Simulation summary

r2SCAN meta-GGA gives tetragonal Ta4CoZn [#124] a volume of 16.0 Å³/atom.
r2SCAN meta-GGA gives Na2Pu2O7 [C2/m] a volume of 14.2 Å³/atom.
r2SCAN meta-GGA gives tetragonal Mg2MnRh5B2 [#127] a volume of 12.8 Å³/atom.
r²SCAN+rVV10 gives hexagonal KPbAs [#186] a volume of 32.5 Å³/atom.
r²SCAN+rVV10 predicts that K2PtCl6-type rubidium hafnium chloride has a volume of 28.0 Å³/atom.
r2SCAN meta-GGA predicts that orthorhombic Ba2Pt4Zn5 [#69] has a volume of 20.8 Å³/atom.
r2SCAN meta-GGA gives orthorhombic La2Ni2Rh [#71] a volume of 19.6 Å³/atom.
r2SCAN meta-GGA predicts that tetragonal Sc2FeAg [#123] has a volume of 18.1 Å³/atom.
r2SCAN meta-GGA gives monoclinic Li4PaS4 [#12] a volume of 22.6 Å³/atom.
r2SCAN meta-GGA predicts that tetragonal Ca5GaGe2 [#140] has a volume of 28.1 Å³/atom.
r2SCAN meta-GGA predicts that hexagonal MgRhZn6 [#191] has a volume of 14.8 Å³/atom.
r2SCAN meta-GGA predicts that hexagonal SmAuGe [#186] has a volume of 21.9 Å³/atom.
r²SCAN+rVV10 gives monoclinic Na3La2NdTe6 [#12] a volume of 33.7 Å³/atom.
r2SCAN meta-GGA gives tetragonal BaAl4 [#139] a volume of 23.6 Å³/atom.
r²SCAN+rVV10 gives rhombohedral CsLiTl2Cl8 [#155] a volume of 28.7 Å³/atom.
r²SCAN+rVV10 gives SrCa2PbCl8 [P2/m] a volume of 29.5 Å³/atom.
r²SCAN+rVV10 gives triclinic C15H8Cl2Fe2O7 [#2] a volume of 12.0 Å³/atom.
r²SCAN+U gives monoclinic Sr2LaMoO6 [#14] a volume of 14.9 Å³/atom.
Measurements on C14H14Cu2I2N4 (P-1) find a volume of 11.64 Å³/atom (150 K, diffraction). r²SCAN+rVV10 gives triclinic C14H14Cu2I2N4 [#2] a volume of 11.3 Å³/atom.
r2SCAN meta-GGA predicts that Li4Pt [I4/m] has a volume of 14.6 Å³/atom.
r2SCAN meta-GGA gives tetragonal Mn2Ni2IrPtAl2 [#115] a volume of 13.3 Å³/atom.
r2SCAN meta-GGA predicts that tetragonal Hf2Zr3Zn [#123] has a volume of 21.5 Å³/atom.
r2SCAN meta-GGA gives orthorhombic Ca3Au7Ge4 [#44] a volume of 20.0 Å³/atom.
r2SCAN meta-GGA predicts that rhombohedral Ba4ScRe2O12 [#166] has a volume of 14.0 Å³/atom.
r2SCAN meta-GGA gives MgNi3Rh3P4 [P-6m2] a volume of 12.8 Å³/atom.
r2SCAN meta-GGA gives hexagonal MgMn3Fe3P4 [#187] a volume of 12.2 Å³/atom.
r²SCAN+rVV10 predicts that TiTa2Se2S4 [P3m1] has a volume of 21.1 Å³/atom.
r2SCAN meta-GGA predicts that CuAg2In4 [C2/m] has a volume of 21.1 Å³/atom.
r2SCAN meta-GGA gives orthorhombic La5Y2In [#42] a volume of 33.7 Å³/atom.
r2SCAN meta-GGA gives monoclinic Ni8Pt2Sb [#12] a volume of 12.2 Å³/atom.
r2SCAN meta-GGA gives tetragonal ScCo4Sn2Ge4 [#121] a volume of 15.9 Å³/atom.
r²SCAN+U+rVV10 predicts that NaTl2MnCl5 [Cmc21] has a volume of 26.4 Å³/atom.